Calculated properties

Formula, Symmetry, System, measured, Method, Remark, Result
rutile germania, -, Pnnm before geometry optimization, -, PBEsol, -, ΔE relative to the rutile structure 0.000 meV/atom
CaMn3Zr4O12, Im-3, -, -, r²SCAN, -, net magnetization 0.25 μB per atom
Co2AlGa, Fm-3m, on the lattice of Co2MnGa, -, PBEsol, -, nearest-neighbor distance averaged over all atoms 2.439 angstrom; average distance from the Al site to its 8 nearest neighbors 2.439 angstrom
lithium zinc phosphide, F-43m, +2.25% axial strain in the [110] direction, -, PBEsol, -, electron effective mass m* 0.32 m_0
NiMnCl4, Cmmm, -, -, PW91, -, atomic volume 20.2 Å3/atom
FePd, P4/mmm, lattice parameters set to NiFe values, -, PBEsol, -, D(E) averaged from about 0.2 eV below to about 0.2 eV above EF 0.645 states/eV per atom; average vF 4.596 10⁵ m/s; spin polarization around the Fermi energy -8.76 %; G_VRH 176.8 GPa; aggregate Young's modulus Y (VRH) 472.0 GPa; elastic stiffness c11 849.0 GPa
ordered In0.4Ga0.6As, R3m, -, -, PBE, -, unit-cell parameter a 4.193 angstrom; cell parameter along the c axis 51.46 angstrom; ρ 5.172 g/cm³; nearest-neighbor distance averaged over all atoms 2.525 angstrom
ZnPbS2, P63mc, lattice parameters set to PbZnSe2 values, -, rVV10, without LO-TO splitting, ω_max(Γ) 279 cm⁻¹
PZO, Amm2, -, -, HSE06, -, calculated VBM–CBM gap 3.71 eV
NiCoPd2Ge2, P-6m2, -, -, PBEsol, -, atomic volume 12.9 Å3/atom
B2 CoFe, Pm-3m, -2% biaxial strain in the (001) plane, "unstrained CoFe (Pm-3m): ordered moment 2.9 μB (for Fe, ordered alloy, neutron diffraction and magnetometer)", r²SCAN+rVV10, -, D(E) averaged from about 0.2 eV below to about 0.2 eV above EF 0.355 states/eV per atom; average vF 6.614 10⁵ m/s; spin polarization around the Fermi energy -24.29 %; maximum site-projected spin moment 3.014 Bohr magnetons
Sn4Cu3Au, C2/m, +1.6% (001) biaxial strain, -, CHGNet 0.3.0 (machine-learned potential), -, atomic volume 20.6 Å3/atom
Mg6ZnO7, R-3m, "+2.4% biaxial strain in the (0001) plane, other dimensions held", -, PBE, -, nearest-neighbor distance averaged over all atoms 2.160 angstrom; minimum distance from Mg to its nearest neighbors 2.145 angstrom; longest Mg–X distance (X = first-shell neighbor) 2.164 angstrom
TaBiCs4Cl12, R-3m, -, -, PBE, -, ρ 3.358 g/cm³; nearest-neighbor distance averaged over all atoms 2.770 angstrom; unit-cell parameter a 7.755 angstrom; average distance from the Ta site to its 6 nearest neighbors 2.375 angstrom
TiWN2, P3m1, -, -, PBEsol, -, E_f -0.90 eV per atom
PtMnSb, F-43m, -, volume 19.96 Å³/atom (diffraction), PBE, -, atomic volume 20.1 Å3/atom